Calculated properties

Bi2Li3Na3 (space group P-6m2, no. 187), substitutional Te impurity at the Bi site (next to 2 Li and 9 Na), 1 out of 6 by PET-OMat-S+D3(BJ) (machine-learned potential) => substitution energy -1.28 eV
BC8 germanium by PBE => V/N 22.0 Å³ per atom; vs lab value: Ge (Fd-3m): volume 22.64 Å³/atom (298 K, diffraction)